Calculated properties

Au2CuIn4 (C2/m) (at 1 GPa) was studied in r²SCAN, where its length of lattice vector b equals 4.343 Å, its unit cell dimension c equals 5.647 Å, its ρ equals 10.46 g cm⁻³, its avg. NN distance rNN equals 2.680 Å and its average distance from the Au site to its 10 nearest neighbors equals 2.895 Å.
Pt₃Ni₅ (No. 119) was studied in MACE-MPA-0 (machine-learned potential), where its modulus of rigidity (Hill average) equals 84.45 GPa, its aggregate Young's modulus Y (VRH) equals 224.4 GPa, its c11 equals 285.2 GPa, its c12 equals 184.1 GPa, its c13 equals 180.2 GPa and its c33 equals 304.0 GPa.
AgAlS2 (P3m1) (-0.5% uniaxial strain along [11-20]) was studied in PET-OMat-S (machine-learned potential) (remark: doubtful: this method may have relaxed the cell to another structure than the given one), where its E_strained − E_unstrained equals -0.120 meV atom⁻¹ and its σ_uniaxial (tensile > 0) equals -0.030 GPa.
fergusonite NbLuO₄ (No. 15) (in the unit cell of DyNbO₄) was studied in PET-OMat-S (machine-learned potential), where its bulk modulus equals 115 GPa.
TiCa₄SiO₈ (No. 65) was studied in WC (remark: doubtful: it includes the strain energy of another functional's geometry), where its formation energy per atom equals -3.09 eV/atom.
Within SCAN, SnSiC2 (R3m) (on the lattice of GeSiC2) is found to have a calculated energy band gap of 0.00 eV.
CaSnCl4 (C2/m) (on the lattice of CaSnBr4) was studied in rev-vdW-DF2, where its bulk modulus equals 4 GPa.
Within HSEsol, Ca5B3O9F (Cm) (+6.75% shear strain between [100] and [010]) is found to have a calculated energy band gap of 5.93 eV.
In5Ga3Se7S (P3m1) (at 2 GPa) was studied in PBEsol+D3(BJ), where its calculated energy band gap equals 0.45 eV.
Within r²SCAN, Al₂B₂P₃Sb (No. 156) is found to have a formation energy per atom of -0.08 eV/atom.
PbTiSr₃O₇ (No. 107) was studied in DFT-LDA (remark: doubtful: it includes the strain energy of another functional's geometry), where its formation energy per atom equals -2.82 eV/atom.
NbMoCu3Al3 (Pmm2) was studied in HSE12, where its calculated energy band gap equals 0.00 eV.
Within r²SCAN, Ni₉Hf₂Mg (No. 123) (ε_biax = +2.4% in the (001) plane) is found to have a net magnetization of 0.10 μB/atom.
When unstrained MnGe (P213) is measured, the band gap is 0 eV (a metal, no gap). MnGe (No. 198) (uniaxial [001] strain of +1.5%) was studied in GGA-PBEsol, where its calculated energy band gap equals 0.00 eV.
WNb (No. 38) (uniaxial [001] strain of -0.8%) was studied in MACE-MPA-0 (machine-learned potential), where its E_strained − E_unstrained equals 0.634 meV atom⁻¹ and its σ_uniaxial (tensile > 0) equals -1.462 GPa.
Within N12, ZnRu₄V₃ (No. 166) is found to have a formation energy per atom of -0.27 eV/atom.
In₂AgNi₂Pd₃ (No. 160) was studied in SevenNet-0 (machine-learned potential), where its formation energy per atom equals -0.19 eV/atom.
PdCo₃Mn (No. 44) (ε_biax = -2.4% in the (010) plane) was studied in GGA-PBEsol (remark: doubtful), where its distance from Mn to its farthest first-shell neighbor equals 2.530 Å and its (010) out-of-plane strain equals 2.827 %.
Cs2NaSbO4 (I-4) (at 2 GPa) was studied in revM11, where its calculated energy band gap equals 9.94 eV.
Within GGA-PBEsol, Au₅Mn₂ (No. 12) (treated as non-magnetic) is found to have a R(589 nm) of 66.03 %, an extinction coefficient at 589 nm of 4.313 and an extinction coefficient at 193 nm of 1.731.
Within B1WC, SiGeO₄ (No. 4) is found to have a calculated energy band gap of 5.64 eV.
Within MACE-MPA-0 (machine-learned potential), TiTa₂HfO₈ (No. 10) is found to have a bulk modulus of 198 GPa.
InPd₄Ni (No. 65) (under 3 GPa pressure) was studied in HSE, where its atomic volume equals 15.0 Å3/atom.
Ag2AuCu5 (Imma) was studied in GAM, where its mean density of states in a window of roughly ±0.4 eV centred on EF equals 0.262 states/eV per atom.